DFT results

- InGaPAs (space group P-4m2), -0.75% biaxial strain in the (001) plane: PET-MAD-S 1.6 (machine-learned potential) (remark: without LO-TO splitting) maximum zone-center phonon frequency (no LO-TO splitting) 345 cm^-1
- Ga3InTe2Se2 (space group P3m1, No. 156): SevenNet-0+D3(BJ) (machine-learned potential) (remark: without LO-TO splitting) maximum zone-center phonon frequency (no LO-TO splitting) 259 cm^-1
- WS2 (space group P63/mmc, No. 194), under biaxial strain of -1% in the (0001) plane: GFN1-xTB (tight binding) (remark: without LO-TO splitting) maximum zone-center phonon frequency (no LO-TO splitting) 455 cm^-1 [experiment: WS2 (P63/mmc): highest zone-centre phonon 438 cm⁻¹ (at 300 K, by infrared reflectance, on a pressed pellet)]
- Y2PtZn (space group P4/mmm), -0.5% biaxial strain in the (001) plane: PBEsol (remark: without LO-TO splitting) maximum zone-center phonon frequency (no LO-TO splitting) 188 cm^-1
- Ge3C (space group P-6m2): PBEsol (remark: without LO-TO splitting) maximum zone-center phonon frequency (no LO-TO splitting) 799 cm^-1
- Si2GeSn (space group Pmm2, No. 25): PET-MAD-S 1.6 (machine-learned potential) (remark: without LO-TO splitting) maximum zone-center phonon frequency (no LO-TO splitting) 453 cm^-1
- Sn2In3Pt3 (space group Pm, No. 6): PET-OMat-S (machine-learned potential) (remark: without LO-TO splitting) maximum zone-center phonon frequency (no LO-TO splitting) 168 cm^-1
- Cd2SSe (space group R3m): PBE (remark: without LO-TO splitting) maximum zone-center phonon frequency (no LO-TO splitting) 276 cm^-1